[r2SCAN] tin ruthenium sulfide (SnRuS) (No. 14): volume = 18.9 Å³/atom
[r²SCAN+rVV10] C14H12N4 (No. 2): volume = 9.5 Å³/atom
[r²SCAN+U] potassium scandium neptunium chloride (KScNpCl6) (No. 15): volume = 31.3 Å³/atom
[r2SCAN] Nb2WMn intermetallic (No. 123): volume = 16.2 Å³/atom
[r2SCAN] ordered Hf0.5Zr0.5Co (No. 63): volume = 16.2 Å³/atom
[r2SCAN] silver iridium sulfide (AgIr5S8) (No. 216): volume = 17.8 Å³/atom
[r²SCAN+rVV10] WSe2 (P-6m2): volume = 22.6 Å³/atom; vs experiment: WSe2 (P63/mmc): volume = 20.26 Å³/atom (diffraction)
[r2SCAN] BaMg6Sn6 intermetallic (No. 71): volume = 25.7 Å³/atom
[r2SCAN] Cm3SiS6Cl (P21): volume = 22.6 Å³/atom
[r2SCAN] bismuth titanium sulfide (BiTiS2) (No. 166): volume = 22.0 Å³/atom
[r²SCAN+rVV10] SrNiSb (C2/m): volume = 25.1 Å³/atom
[r2SCAN] thallium protactinium niobium oxide (Tl4Pa3NbO12) (No. 229): volume = 15.9 Å³/atom